DFT results

Cu1 O4 Rh2 [Fd-3m] by DFT (PBEsol) -> electronic DOS in a window of about ±0.4 eV centered on the Fermi energy 0.891 states/eV per atom, spin polarisation near the Fermi level -17.20 %, highest spin magnetic moment among all atomic sites 0.217 μB; vs experimental value: Cu1 O4 Rh2 (tetragonally distorted spinel, I41/amd): ordered moment 0.56 μB (powder, for Cu, 4 K, neutron scattering)
Hf4 Ir1 Pd1 [P4/mcc] by r2SCAN meta-GGA -> electronic DOS in a window of about ±0.4 eV centered on the Fermi energy 1.012 states/eV per atom